Calculated properties

When AlNO4 (space group P3_121, #152) is calculated with PBEsol (remark: doubtful), the hole effective mass (harmonic mean over directions) is 5.829 m_0.
When CuScCl4 (space group Cmmm, #65) (6 GPa) is calculated with HSE06, the theoretical lowest direct bandgap is 1.663 eV.
When wurtzite cadmium(II) sulfide is calculated with PBE, the atomic volume is 26.2 A^3/atom. In the lab, it shows a volume of 25.12 Å³/atom (diffraction).
When ordered AlSe0.5S0.5 (space group P3m1, #156) (4.5 GPa) is calculated with LDA, the hole effective mass (harmonic mean over directions) is 0.379 m_0.
When Mg5S3SeTe (space group Imm2) is calculated with PBEsol, the average electron effective mass is 0.23 m_0.
When BiVC2 (space group R3m, #160) is calculated with PET-OMat-S+D3(BJ) (machine-learned potential), the lowest ω_opt(Γ) (< 0 if imaginary) is 99.12 cm-1.
When a sheet of Sb2Se3 (+2% biaxial strain in its plane) is calculated with HSE06, the ionization potential is 5.65 eV.
We ran PBE0@PBE on ordered MgS0.5Te0.5 (space group P3m1, #156) (+1% (11-20) biaxial strain) and found that its theoretical lowest direct bandgap is 2.916 eV.
When SnGeSTe (space group R3m, #160) is calculated with optB88-vdW, the hole effective mass (harmonic mean over directions) is 0.151 m_0.
When Bi2AlN3 (space group P-3m1, #164) (3 GPa) is calculated with PBEsol, the average DOS within approximately ±0.2 eV of the Fermi level is 0.155 states/eV per atom.
We ran PBEsol on cubic PbHfO3 (space group Pm-3m) (started as Pm-3m) and found that its lowest ω_opt(Γ) (< 0 if imaginary) is -111.8 cm-1, its average high-frequency dielectric constant is 6.706, its static refractive index n(0) averaged over directions is 2.590 and its linear birefringence (e-ray index minus o-ray index) is 0.000.
We ran MACE-MPA-0 (machine-learned potential) on La2PtVO6 (space group P4/mmm, #123) (remark: without LO-TO splitting) and found that its highest optical phonon frequency at Γ is 648 cm-1.
When ordered GaTe0.75Se0.25 (space group P3m1, #156) is calculated with PET-OMat-S+D3(BJ) (machine-learned potential), the G_VRH is 15.18 GPa, the Hill Young's modulus E_H is 37.59 GPa, the elastic stiffness coefficient c11 is 75.30 GPa, the elastic stiffness coefficient c12 is 20.91 GPa, the elastic stiffness coefficient c13 is 11.70 GPa and the elastic stiffness coefficient c33 is 20.84 GPa.
We ran PBE+U on MgCoO3 (space group Pm-3m, #221) (remark: doubtful) and found that its net magnetization is 0.50 Bohr magnetons per atom.
When open-framework elemental silicon (Si24) (+3% (100) biaxial strain) is calculated with SevenNet-0 (machine-learned potential), the atomic volume is 22.8 A^3/atom. Experimentally, unstrained Si (Fd-3m) has a volume of 20.02 Å³/atom (diffraction).
When MoSiC2 (space group R3m, #160) is calculated with PET-MAD-S 1.6 (machine-learned potential), the incompressibility is 213 GPa.